1. Al2PAs (R3m), -3% biaxial strain in the (0001) plane: GLLB-SC calculated E_g 1.92 eV
2. HInO₂ (#31): GW (G₀W₀@PBE) calculated E_g 3.48 eV; vs measured: optical gap 3.7 eV (at an unstated temperature, by diffuse reflectance, on a powder)
3. Hf3S4Se2, sheet, -1% uniaxial strain in its plane, at right angles to a shortest lattice vector: PBE0@PBE calculated E_g 2.42 eV
4. gamma′-TaCo₃, +1.5% biaxial strain in the (110) plane, other dimensions held: optB88-vdW calculated E_g 0.00 eV
5. WMoS₃Se (#8): GFN1-xTB (tight binding) calculated E_g 1.56 eV
6. NaH2N (P42/ncm): HSEsol calculated E_g 3.87 eV
7. ordered Ge₀.₅Sn₀.₅O (#129): rev-vdW-DF2 calculated E_g 0.50 eV
8. BaCaTi₂O₆ (#225), +1.5% biaxial strain in the (111) plane: PBE0 calculated E_g 3.84 eV
9. Li5NbO5 (C2/m): HSE06@PBE calculated E_g 5.12 eV
10. Ba₃SrTa₂O₉ (#164), +2% biaxial strain in the (11-20) plane, other dimensions held: HSE06@PBE calculated E_g 5.19 eV
11. lead sulfide (#225), on the lattice of PbSe: GW (G₀W₀@LDA) calculated E_g 1.24 eV; vs measured: unstrained PbS (Fm-3m): band gap 0.4 eV (298 K)
12. ordered W₀.₅Mo₀.₅ (#65): vdW-DF2 calculated E_g 0.00 eV
13. příbramite (copper antimony diselenide): PBEsol0 calculated E_g 1.84 eV; vs measured: optical gap 1.05 eV (orthorhombic, single crystal, solvothermally grown)
14. Sc2YN3 (P-3m1), +1% biaxial strain in the (0001) plane, other dimensions held: PBEsol calculated E_g 0.00 eV
15. GaAlB₂Sb₄ (#25): PBE calculated E_g 0.00 eV
16. CaZn2 (Imma), at 3 GPa: PBEsol+D3 calculated E_g 0.00 eV